Computed values

crystal & symmetry & case & functional & remark & V/N [Å³ per atom] & measured \\
\hline
ZrZnCu4 & F-43m & - & HSE06 hybrid DFT & - & 13.9 & - \\
Li₅CuO₄ & C2/m, monoclinic & - & DFT (PBEsol) & - & 9.4 & - \\
C2BiO3 & C2/m & -2.4% biaxial strain in the (100) plane & rVV10 & - & 13.8 & - \\
AlBAsSb & R3m, rhombohedral & - & OFR2 & - & 21.1 & - \\
Ba₂MgS₃ & P3̄m1, trigonal & - & DFT (PBEsol) & - & 26.4 & - \\
InGaB₃Sb₅ & Cm, monoclinic & - & MACE-MPA-0 (machine-learned potential) & - & 23.2 & - \\
Rb₂CaThO₄ & P2/m, monoclinic & under biaxial strain of +3.6% in the (010) plane & r2SCAN meta-GGA & - & 19.5 & - \\
MgTlO6I & P312 & - & HSE06 hybrid DFT & - & 12.0 & - \\
KCa₂Cd₂As₃ & R3̄m, rhombohedral & - & r2SCAN meta-GGA & - & 29.4 & - \\
SiC & Imm2, orthorhombic & - & r2SCAN meta-GGA & - & 10.9 & SiC (R3m): volume = 10.33 Å³/atom (diffraction) \\
YBO₃ & Pnma, orthorhombic & - & DFT (PBEsol) & doubtful: it relaxed to a cell whose proportions differ from the given one's by over 8% & 10.6 & YBO3 (Cmcm): volume = 10.89 Å³/atom (diffraction) \\
ordered AlP₀.₅Sb₀.₅ & R3m, rhombohedral & - & r2SCAN meta-GGA & - & 24.8 & - \\